{"compound": "CsCl-type RuAl", "observed": "formation enthalpy = -120 kJ/mol, or -0.64 eV/atom", "method": "revPBE", "remark": "doubtful: it includes the strain energy of another functional's geometry", "formation energy per atom [eV per atom]": -0.61}
{"compound": "monoclinic TlGeF3", "space_group": "P2_1/m, no. 11", "method": "HSE06@PBE", "computed direct gap E_g,dir [eV]": 4.433}
{"compound": "tetragonal LaNiBN", "space_group": "P4/nmm, no. 129", "method": "DFT-PBEsol", "DOS within ~0.2 eV of E_F [states/eV per atom]": 0.398}
{"compound": "L12 PtFe3", "system": "(111) face, thickness t = 4.3 Å", "method": "DFT-PBEsol", "remark": "doubtful: it includes the strain energy of another functional's geometry", "E_surf [J m-2]": 2.48}
{"compound": "trigonal Ge3SSeTe", "space_group": "P3m1, no. 156", "system": "(11-20) face, thickness t = 7.9 Å", "method": "DFT-PBEsol", "remark": "doubtful: the cells may differ in a second way, such as a distortion that only some of them made, so their differences needn't come from the stated change", "computed direct gap E_g,dir [eV]": 0.785}
{"compound": "RbNa2BO3", "space_group": "Pmmn", "system": "Si substituting for B, 1 in 4", "method": "DFT-PBEsol", "net spin magnetic moment per cell [μ_B]": 1, "maximum local spin moment [μ_B]": 0.065}
{"compound": "cubic Zn3CdO4", "space_group": "P-43m, no. 215", "method": "DFT-PBE", "remark": "doubtful: the gap is so narrow that the bands may be inverted", "conduction-band effective mass [m_0]": 0.06}
{"compound": "monoclinic Li2CO3", "system": "(001) face, thickness t = 8.4 Å", "observed": "bulk Li2CO3 (C2/c): optical gap = 7.5 eV (roughly, between 7.1 and 7.6 eV by the onset's assumed shape, at 295 K, by reflection electron energy loss spectroscopy)", "method": "PBE0@PBE", "computed energy band gap [eV]": 7.49}
{"compound": "hexagonal ZnSnN2", "space_group": "P-6m2, no. 187", "system": "(11-20) face, thickness t = 7.3 Å", "method": "DFT (LDA)", "DOS within ~0.2 eV of E_F [states/eV per atom]": 0.232}
{"compound": "rhombohedral HfZrCN", "space_group": "R3m, no. 160", "system": "(11-20) face, thickness t = 4.9 Å", "method": "DFT-r2SCAN", "vacuum work function [eV]": 3.29}
{"compound": "trigonal Al2NP", "space_group": "P3m1, no. 156", "method": "HSEsol", "computed direct gap E_g,dir [eV]": 0.185}
{"compound": "MgW", "space_group": "Cmmm", "system": "(100) surface, 10.1 Å film", "method": "DFT (LDA)", "vacuum work function [eV]": 3.25}